DFT results

## Ga2Al4AsSb5 (space group P3m1), neutral Al-site vacancy (VAl) (site 2 of 4), cell size N_atoms = 36
DFT-r2SCAN results
highest spin moment of any atom: 0.118 μB

## Ba2SrO3 (space group Fddd), substitutional N impurity at the O site (NO) (site 1 of 2), 1 out of 12
DFT-PBEsol results
remark: doubtful: differences from other cells or methods may come from unequal k-meshes, smearings or other settings
highest spin moment of any atom: 0.775 μB

## NaBa3RuO6 (space group R-3c), substitutional Fe impurity at the Ru site (FeRu), 1 out of 4
DFT-PBEsol results
remark: not the ground state; doubtful: two programs disagree under PBEsol
highest spin moment of any atom: 2.299 μB

## NaNdSe2 (space group R-3m), (11-20) surface, film thickness 4.2 Å
PBEsol+SOC results
highest spin moment of any atom: 2.878 μB
largest single-atom μ_orb (magnitude): 1.835 μB

## Ni2AsPO8 (space group Imm2)
TPSS results
highest spin moment of any atom: 0.894 μB

## FeCuSb2Te2 (space group Pmc2_1)
DFT-HSE06 results
remark: not the ground state
highest spin moment of any atom: 2.952 μB
ΔH_mix relative to CuSbTe (Pnma) and FeSbTe (Pnma): -4.516 meV/atom

## alpha-nickel molybdate (space group C2/m)
LDA+U results
highest spin moment of any atom: 1.687 μB
experiment: ordered moment 1.62 μB (for Ni, 1.5 K, neutron powder diffraction)

## Co2Te2ClBr (space group Pmm2)
r²SCAN+rVV10 results
highest spin moment of any atom: 0.319 μB